delta-AlO(OH) (Pmn2_1, #31) by r2SCAN+rVV10 -> V/N 7.0 A^3/atom [experiment: volume 7.05 Å³/atom (diffraction)]
BaNb2Ni (Cmce) by r2SCAN meta-GGA (remark: the magnetic order is undecided) -> highest magnetic moment on any atom 0.08 μB, magnetisation μ0M 0.00 T, magnitude of the spin polarization at the Fermi level 0.00 %
MnAl5 (P-62m, #189) by r2SCAN meta-GGA -> density 3.53 g/cm3, energy relative to the most stable decomposition products 62 meV/atom, E_coh 3.62 eV/atom, density of states at the Fermi energy 0.41 per eV per atom
Ca2Ag2SiO5 (Ama2, #40) by r2SCAN meta-GGA -> theoretical minimum vertical gap between the valence and conduction bands 0.66 eV
CsK2NaGe2Si2 (Pnma, #62) by r2SCANh -> theoretical electronic band gap 2.13 eV
Ge3Se4 (C2/m, #12) by r2SCAN+rVV10 -> density 4.65 g/cm3, energy relative to the most stable decomposition products 122 meV/atom, E_coh 3.43 eV/atom, density of states at the Fermi energy 0.03 per eV per atom
HfFeZn2 (Pnma, #62) by r2SCAN meta-GGA -> enthalpy of formation -0.20 eV/atom
Cu3VO6 (P-1, #2) by HSE06 hybrid DFT -> theoretical minimum vertical gap between the valence and conduction bands 1.70 eV, density 4.91 g/cm3
Cu2Au4O3 (P4_2/nnm, #134) by r2SCAN meta-GGA -> net magnetization 0.00 μB per atom
BePtSe3 (R3m, #160) by r2SCAN+rVV10 -> density 7.51 g/cm3, energy relative to the most stable decomposition products 46 meV/atom, E_coh 4.22 eV/atom, density of states at the Fermi energy 0.28 per eV per atom
CrBi3As (C2/c) by r2SCAN+rVV10 -> enthalpy of formation -0.09 eV/atom
Sc2TiCoPd8 (P4/mmm, #123), double counting: fixed, bands: r2scan, kelvin: 600 by r2SCAN+DMFT at 600 K with a fixed double counting, paramagnetic -> paramagnetic DMFT band gap 0.0 eV
AgZn2AlTe4 (I-42m, #121), light: 638, lifetime: 1, gap: HSE06, bands: semilocal by a photovoltaic cell's simulation (drift-diffusion, with HSE06's gap and AMSET on r2SCAN's bands) -> power conversion efficiency under 638 nm laser illumination 48.9 %, open-circuit voltage (VOC) at a laser wavelength of 638 nm 1.41 V, short-circuit current per unit incident power under 638 nm laser illumination 456 mA/W, FF under 638 nm laser irradiation 76 %
MgAuScSiS4 (P1, #1) by r2SCAN+rVV10 -> density 4.35 g/cm3, energy relative to the most stable decomposition products 81 meV/atom, E_coh 4.64 eV/atom, density of states at the Fermi energy 0.02 per eV per atom
Y2MgSnO6 (P2_1/c, #14) by r2SCAN meta-GGA -> net magnetization 0.00 μB per atom
BaMnO2 (Imma), (011) surface by r2SCAN meta-GGA -> surface energy per unit area 0.81 J/m^2
ZrTaN3 (Ibca, #73) by r2SCAN meta-GGA -> shear modulus μ 118.8 GPa, Young's modulus E 309 GPa
MgB2C2 (Pbcn, #60) by r2SCAN+rVV10 -> net magnetization 0.00 μB per atom
Bi2SbSe5 (P2/m, #10) by r2SCAN+rVV10 -> net magnetization 0.00 μB per atom
brannerite-type ZnV2O6 by r2SCAN+U -> enthalpy of formation -2.20 eV/atom
Y2O2(O2) (C2/m, #12) by r2SCANh -> enthalpy of formation -3.24 eV/atom
Ag3VO4 (P21212) by r2SCAN meta-GGA -> theoretical volume deformation potential aV of the bandgap -1.64 eV, pressure coefficient of the energy gap (dE_g/dp) 22.7 meV per GPa, theoretical dE_g^dir/d ln V -1.69 eV
SrCoSc2S6 (C2/m, #12) by r2SCAN meta-GGA (remark: the magnetic order is undecided) -> net magnetization 0.05 μB per atom
Pt8ReO4(PO4)(SO4)6 (P2, #3) by derived from G0W0@HSE06 -> G₀W₀ quasiparticle gap opening relative to HSE06 1.30 eV